Within LDA, WAlO₄ (No. 65) is found to have a cell volume per atom of 9.7 Å^3/atom. In the lab, WAlO4 (C2/m) shows a volume of 9.78 Å³/atom (diffraction).
Within LAK, V₂WMo (No. 225) (at a pressure of 1.5 GPa) is found to have a cell volume per atom of 14.8 Å^3/atom.